DFT results

Crystal, Symmetry, System, Method, Remark, Result, measured
SiCH2Br2, "C2/m, #12", -, r2SCAN+rVV10, -, formation energy -0.48 eV atom⁻¹, -
c-sodium thiophosphate, -, -, r2SCAN+rVV10, -, electron density-of-states effective mass 0.60 m_0; effective electron mass mn* in the direction of lowest mass 0.61 m_0; m*e along the heaviest axis 0.61 m_0; energy separation to the next conduction band at the CBM 2.11 eV; hole density-of-states effective mass 2.57 m_0; minimum eigenvalue of the hole effective-mass tensor 1.29 m_0, -
tetragonal CsPb2Cl5, -, -, r2SCAN, -, high-frequency relative permittivity 3.79, -
vanadium dioxyfluoride, "Cc, #9", -, "at 0 K, r2SCAN", -, largest component of the clamped Pockels tensor 107.70 pm/V; clamped Pockels figure of merit n³r maximised over direction 1622.5 pm/V; maximum clamped n³r/ε (ε along the applied field) 44.43 pm/V, -
SrAuO2, P4/mmm, -, r2SCAN+rVV10, -, formation energy -1.63 eV atom⁻¹, -
Br3 Cu1 I3 Li5, "Cm, #8", -, r2SCAN+D4, -, net spin moment 0.00 μB/atom, -
Al1 Cu2 O4 Rh1, "P2/m, #10", -, r2SCAN, -, theoretical band gap 1.22 eV, -
B1 H2 N1, "R3m, #160", -, r2SCAN+rVV10, -, mean atomic volume 6.5 Å^3/atom, B1 H2 N1 (P43212): volume = 10.14 Å³/atom (diffraction)
RbIrPbH6, P3m1, -, G0W0 with spin-orbit coupling, -, theoretical band gap 3.17 eV, -
wadeite-type potassium tetrasilicate, -, -, r2SCAN, -, mean atomic volume 12.0 Å^3/atom, volume = 12.00 Å³/atom (diffraction)
CsLuS2, P63/mmc, -, r2SCAN, -, formation energy -2.09 eV atom⁻¹, -
Ba1 Ho2 S4, "Pnma, #62", -, r2SCAN+rVV10, -, formation energy -2.52 eV atom⁻¹, -
indium selenide chloride, "Cm, #8", -, HSE06 with spin-orbit coupling, -, Eg^dir − Eg (HSE06+SOC) 0.05 eV; valley splitting at the valence band maximum (HSE06) 46 meV, -
Na2 O3 Ti1, "C2/m, #12", -, HSE06, without LO-TO splitting, ω_max(Γ) 792 cm⁻¹, -
H2 Mo1 P1 Tc2, "P-6m2, #187", -, r2SCAN, -, mean atomic volume 10.1 Å^3/atom, -
indium monosulfide, "I4/mcm, #140", -, HSE06, -, mean atomic volume 25.9 Å^3/atom, InS (Pnnm): volume = 23.29 Å³/atom (diffraction)
Ga2 Li1 Mg1, "I4/mmm, #139", "wavelength: 207, thickness: 10", "r2SCAN, from the optical spectrum", -, free-carrier plasma energy 8.89 eV, -
Rh1 Sb1 Sc1, "Pnma, #62", -, "r2SCAN, for the best-conducting or the mean polarisation", -, lowest plasmon resonance energy (max-conductivity or avg. polarization) 17.53 eV, -
Na1 O12 P3 Sn4, "R3c, #161", -, r2SCAN+rVV10, -, "e33,max 0.29 C m⁻²; hydrostatic piezoelectric strain constant 0.0 pC/N; lowest eigenvalue of the piezoelectric strain tensor d_3jk (field along polar axis 3) -1.7 pC/N; largest transverse piezoelectric stress coefficient e31,f of a film clamped in plane 0.35 C m⁻²", -
K2NaAlF6, Fm-3m, -, r2SCAN, -, crystal density 3.05 g/cm3; decomposition energy ΔEd (compound minus competing phases) -47 meV per atom; crystal binding energy relative to isolated atoms 4.64 eV atom⁻¹, "density = 2.99 g/cm³ (elpasolite, measured specific gravity)"
Ir1 Ta3 W2, "P-3m1, #164", -, PBEsol, -, resistivity of a square wire of width 8 nm at room temperature 27.4 μΩ-cm, -
In1 Pb2 Rh3, "P6/mmm, #191", -, r2SCAN+rVV10, -, transport spin polarization (negative if minority spins dominate) 0.0 %; root-mean-square Fermi speed ⟨v_F²⟩^(1/2) 5.53 10⁵ m/s; min. plasma freq. over all directions 2.71 eV; ρλ 15.3 10⁻¹⁶ Ω m²; resistivity–mean free path product along the most favorable axis 7.5 10⁻¹⁶ Ω m²; resistivity–mean free path product along the least favorable axis 32.3 10⁻¹⁶ Ω m², -
NiAs-type titanium monotelluride, "P6_3/mmc, #194", -, r2SCAN, the magnetic order is undecided, maximum local magnetic moment 0.10 μB; magnetization 0.03 T; magnitude of the spin polarization at the Fermi level 10 %; energetic preference for ferromagnetism over the lowest-lying alternative ordering 1 meV per magnetic atom, -
cubic double perovskite Cs2KInCl6, -, -, rev-vdW-DF2, -, formation energy -1.87 eV atom⁻¹, -